First-principles data

According to DFT-r2SCAN, AlGa2Hf (#119) has a bulk modulus of 116 GPa.

At the DFT-r2SCAN level, Ca3Pd7Al2 (R-3m) shows a bulk modulus of 103 GPa.

According to DFT-r2SCAN, IrRuScSi2 (#119) has a bulk modulus of 189 GPa.

According to DFT-r2SCAN, V2CrPt9 (P4/mmm) has a bulk modulus of 250 GPa.

According to DFT-r2SCAN, Sc3FeGa3Ge2 (P-62m) has a bulk modulus of 99 GPa.

According to r2SCAN+rVV10, C12H12CuN2O6 (#9) has a bulk modulus of 31 GPa.

At the DFT-r2SCAN level, Sc6Ni16Ge7 (Fm-3m) shows a bulk modulus of 162 GPa.

At the DFT-r2SCAN level, In5La4Sc (#123) shows a bulk modulus of 54 GPa.

According to r2SCAN+rVV10, SnTe2 (#11) has a bulk modulus of 25 GPa.

At the DFT-r2SCAN level, Ni4Ga3Al (R3) shows a bulk modulus of 168 GPa.

According to DFT-r2SCAN, EuNi2Ge2 (I4/mmm) has a bulk modulus of 95 GPa.

At the DFT-r2SCAN level, NaP2S6Yb (#2) shows a bulk modulus of 26 GPa.

At the r2SCAN+rVV10 level, BaSb2Te4 (Cmcm) shows a bulk modulus of 41 GPa.

At the DFT-r2SCAN level, GeNbRh (#62) shows a bulk modulus of 221 GPa.

According to DFT-r2SCAN, GeSb2Ti4 (#140) has a bulk modulus of 90 GPa.

Experimentally, Gd2Sn2O7 (Fd-3m) has a bulk modulus of 192.8 GPa (powder, ultrasonic resonance). According to DFT-r2SCAN, Gd2Sn2O7 (Fd-3m) has a bulk modulus of 184 GPa.

According to DFT-r2SCAN, Mo4V3W4 (#12) has a bulk modulus of 271 GPa.

According to DFT-r2SCAN, Co5LaSi3 (#63) has a bulk modulus of 145 GPa.

At the DFT-r2SCAN level, Cr12P7 (P-6) shows a bulk modulus of 101 GPa.

According to DFT-r2SCAN, B2Pb2S5 (#92) has a bulk modulus of 42 GPa.

At the r2SCAN+rVV10 level, CsEuSe3Zn (#63) shows a bulk modulus of 25 GPa.

At the DFT-r2SCAN level, Rb2NaBiF6 (Fm-3m) shows a bulk modulus of 39 GPa.

According to r2SCAN+rVV10, HgAl2Te4 (I-4) has a bulk modulus of 34 GPa.

According to DFT-r2SCAN, C2GaGeV4 (#187) has a bulk modulus of 195 GPa.

According to r2SCAN+U, BaO9V4 (#13) has a bulk modulus of 89 GPa.

At the r2SCAN+U level, CaMnO7P2 (#2) shows a bulk modulus of 70 GPa.

At the DFT-r2SCAN level, LaNi4Pt (#65) shows a bulk modulus of 158 GPa.

According to DFT-r2SCAN, BaAu5 (P6/mmm) has a bulk modulus of 92 GPa.

At the DFT-r2SCAN level, CN2O2Sm2 (#164) shows a bulk modulus of 123 GPa.

At the r2SCAN+rVV10 level, Zn2(O2)F4 (C2/m) shows a bulk modulus of 22 GPa.

In the lab, C2Ca (C2Ca-I, tetragonal, I4/mmm) shows a bulk modulus of 62 GPa (powder, in situ high-pressure XRD). According to DFT-r2SCAN, C2Ca (#71) has a bulk modulus of 62 GPa.

At the r2SCAN+rVV10 level, SeTe2Y (#63) shows a bulk modulus of 50 GPa.